Simulation summary

Zn2Cd3SSe4 [Imm2] / DFT (PBEsol) (remark: without LO-TO splitting) / highest-frequency Γ mode without LO–TO splitting: 285 cm⁻¹
MgSnO3 [Pnma] / SOGGA / orientationally averaged electronic relative permittivity ε_r,∞: 4.144 / directionally averaged long-wavelength refractive index: 2.036
PbTiF6 [Fm-3m], +1.5% uniaxial deformation along [001] / HISS / computed bandgap energy: 6.08 eV
Rb2TeBr4I2 [C2/m] / PET-OMAD-S+D3(BJ) (machine-learned potential) / cell volume per atom: 34.2 A^3/atom
CdZnSe2 [P3m1] / HISS / computed minimum direct band gap: 2.067 eV; vs measured: CdZnSe2 (alloy, F-43m): band gap = 2.1 eV (experimental value quoted from Adachi's 2009 compilation)
HfSnSe4 [P2/m] / r2SCAN+D3(BJ) / density ρ: 6.532 g/cm³ / average nearest-neighbour interatomic distance: 2.678 Å / lattice parameter along the a axis: 6.205 Å / cell parameter along the b axis: 3.778 Å / unit-cell parameter c: 6.650 Å / conventional unit-cell parameter β: 91.51 deg
Ru2Ni3Ag [P4/mmm] / DFT (PBEsol) / incompressibility: 228 GPa
CuIn2PSe2 [I-4m2], at 4 GPa / evGW0@r2SCAN / computed minimum direct band gap: 0.382 eV
MgCd2Te3 [P-3m1] / hybrid DFT (HSE06) / computed bandgap energy: 0.00 eV
HgGa2Se2 [R-3m] / PET-OMat-S (machine-learned potential) (remark: doubtful: it relaxed to a cell whose proportions differ from the given one's by over 8%) / incompressibility: 11 GPa
SrMgAsBr [P4/nmm] / PBE0-1/3 / computed minimum direct band gap: 3.551 eV
SrBaNI [P-6m2] / DFT (PBEsol) / ΔE_f: -1.23 eV atom⁻¹
Ba3HfZrSnO9 [P3m1] / DFT (PBEsol) / single-crystal elastic constant C33: 282.3 GPa / single-crystal elastic constant C44: 104.1 GPa / Hill-averaged Poisson ratio: 0.248 / v_L (polycrystal): 6.333 km s⁻¹ / transverse wave speed c_T in a polycrystalline solid: 3.664 km s⁻¹ / Debye characteristic temperature from elastic data: 498.8 K
Pb4PBiO [I4mm] / DFT (PBEsol) / lowest optical phonon frequency at Γ (imaginary shown as negative): -71.55 cm⁻¹
In6Si5 [R-3c] / hybrid DFT (HSE06) / incompressibility: 63 GPa
LaAlTa2O8 [P2/m] / hybrid DFT (HSE06) / computed minimum direct band gap: 3.996 eV
CdPO2Cl [P21/m] / OFR2 / hole eff. mass (directional harmonic avg.): 1.297 m_e
Zn2SnGeP4 [I-4], under +1.2% shear between [100] and [001] / hybrid DFT (HSE06) / computed minimum direct band gap: 1.969 eV
Pt3Cd [R-3m] / hybrid DFT (HSE06) / cell volume per atom: 16.0 A^3/atom
Mg8In [I4/mmm] / DFT (PBEsol) / single-crystal elastic constant C33: 56.73 GPa / single-crystal elastic constant C44: 24.54 GPa / Hill-averaged Poisson ratio: 0.285 / v_L (polycrystal): 5.093 km s⁻¹ / transverse wave speed c_T in a polycrystalline solid: 2.792 km s⁻¹ / Debye characteristic temperature from elastic data: 328.8 K
In2PbGeTe2 [Cm] / PET-OMAD-S (machine-learned potential) (remark: doubtful: it includes the strain energy of another functional's geometry) / ΔE_mix vs. R-3m InGeTe and R-3m InPbTe: 2.745 meV atom⁻¹
Cs2CaH2F2 [I4/mmm], under 1 GPa / DFT (r2SCAN) / lowest optical phonon frequency at Γ (imaginary shown as negative): 54.10 cm⁻¹ / orientationally averaged electronic relative permittivity ε_r,∞: 2.694 / directionally averaged long-wavelength refractive index: 1.641 / birefringence Δn (n_e − n_o): -0.009
Sc2NiAl [P4/mmm] / MACE-MPA-0 (machine-learned potential) / single-crystal elastic constant C44: 53.05 GPa / Hill-averaged Poisson ratio: 0.297 / v_L (polycrystal): 5.468 km s⁻¹ / transverse wave speed c_T in a polycrystalline solid: 2.940 km s⁻¹ / Debye characteristic temperature from elastic data: 375.2 K
V3Mo2 [Fmmm] / PET-OMAD-S (machine-learned potential) / cell volume per atom: 13.8 A^3/atom